Simulation summary

[DFT-r2SCAN] Nb2CoIr2 in Cmmm: maximum on-site magnetic moment = 1.44 μ_B, magnetization = 0.00 T, magnitude of the spin polarization at the Fermi level = 0.00 %, magnetic energy difference ΔE = E_other − EFM (lowest-energy other order) = -22 meV per magnetic atom
[DFT-r2SCAN] CaSc6Bi3 in P4mm: maximum on-site magnetic moment = 0.60 μ_B, magnetization = 0.09 T, magnitude of the spin polarization at the Fermi level = 7 %, magnetic energy difference ΔE = E_other − EFM (lowest-energy other order) = 8 meV per magnetic atom
[DFT-r2SCAN] Mn4Co5Al in P4/mmm: maximum on-site magnetic moment = 3.11 μ_B, magnetization = 0.00 T, magnitude of the spin polarization at the Fermi level = 0.00 %, magnetic energy difference ΔE = E_other − EFM (lowest-energy other order) = -4 meV per magnetic atom
[DFT-r2SCAN] W3O7 in P3: maximum on-site magnetic moment = 0.13 μ_B, magnetization = 0.06 T, magnitude of the spin polarization at the Fermi level = 70 %
[DFT-r2SCAN] HfTi2W in F-43m: maximum on-site magnetic moment = 1.04 μ_B, magnetization = 0.25 T, magnitude of the spin polarization at the Fermi level = 28 %
[DFT-r2SCAN] Sc6In2O in P-3m1: maximum on-site magnetic moment = 0.27 μ_B, magnetization = 0.23 T, magnitude of the spin polarization at the Fermi level = 53 %, magnetic energy difference ΔE = E_other − EFM (lowest-energy other order) = 15 meV per magnetic atom
[DFT-r2SCAN] Tl2Cu2ZrTiTe6 in C2/m (remark: the magnetic order is undecided): maximum on-site magnetic moment = 0.22 μ_B, magnetization = 0.00 T, magnitude of the spin polarization at the Fermi level = 0.00 %, magnetic energy difference ΔE = E_other − EFM (lowest-energy other order) = -2 meV per magnetic atom
[DFT-r2SCAN] HfTiFe2Sb2 in P-4m2 (remark: the magnetic order is undecided): maximum on-site magnetic moment = 1.87 μ_B, magnetization = 0.00 T, magnitude of the spin polarization at the Fermi level = 0.00 %
[DFT-r2SCAN] Ti4Cu2O in Fd-3m (remark: the magnetic order is undecided): maximum on-site magnetic moment = 0.38 μ_B, magnetization = 0.28 T, magnitude of the spin polarization at the Fermi level = 23 %, magnetic energy difference ΔE = E_other − EFM (lowest-energy other order) = 3 meV per magnetic atom
[DFT-r2SCAN] Co3Ni in Pmma: maximum on-site magnetic moment = 1.94 μ_B, magnetization = 1.66 T, magnitude of the spin polarization at the Fermi level = 57 %, magnetic energy difference ΔE = E_other − EFM (lowest-energy other order) = 112 meV per magnetic atom
[DFT-r2SCAN] TaNiAl in Cmcm: maximum on-site magnetic moment = 0.25 μ_B, magnetization = 0.16 T, magnitude of the spin polarization at the Fermi level = 1 %, magnetic energy difference ΔE = E_other − EFM (lowest-energy other order) = 5.8 meV per magnetic atom
[DFT-r2SCAN] La3Ti4O12 in Pnma (remark: the magnetic order is undecided): maximum on-site magnetic moment = 0.18 μ_B, magnetization = 0.05 T, magnitude of the spin polarization at the Fermi level = 80 %, magnetic energy difference ΔE = E_other − EFM (lowest-energy other order) = 1 meV per magnetic atom
[r2SCAN+U] BiFeO3 in P4mm: maximum on-site magnetic moment = 3.73 μ_B, magnetization = 0.00 T, magnetic energy difference ΔE = E_other − EFM (lowest-energy other order) = -139 meV per magnetic atom; vs experiment: BiFeO3 (R3c): saturation magnetisation 0.03213 T (298 K, weak ferromagnetism of thin film, fields up to 10 kOe, VSM); BiFeO3 (rhombohedrally distorted perovskite, R3c): ordered moment 4.11 μB (single crystal, for Fe)
[DFT-r2SCAN] V2WCo in P4/mmm: maximum on-site magnetic moment = 1.53 μ_B, magnetization = 0.29 T, magnitude of the spin polarization at the Fermi level = 36 %, magnetic energy difference ΔE = E_other − EFM (lowest-energy other order) = 7 meV per magnetic atom
[DFT-r2SCAN] HfCoNi2Be2 in Cmmm: maximum on-site magnetic moment = 0.83 μ_B, magnetization = 0.00 T, magnitude of the spin polarization at the Fermi level = 0.00 %, magnetic energy difference ΔE = E_other − EFM (lowest-energy other order) = -13.8 meV per magnetic atom
[DFT-r2SCAN] chromium diboride (CrB2) in R-3m (remark: the magnetic order is undecided): maximum on-site magnetic moment = 0.27 μ_B, magnetization = 0.00 T, magnitude of the spin polarization at the Fermi level = 0.00 %, magnetic energy difference ΔE = E_other − EFM (lowest-energy other order) = -1 meV per magnetic atom; vs experiment: CrB2 (hexagonal C32 (AlB2-type), P6/mmm): ordered moment 0.5 μB (single crystal, for Cr, neutron scattering)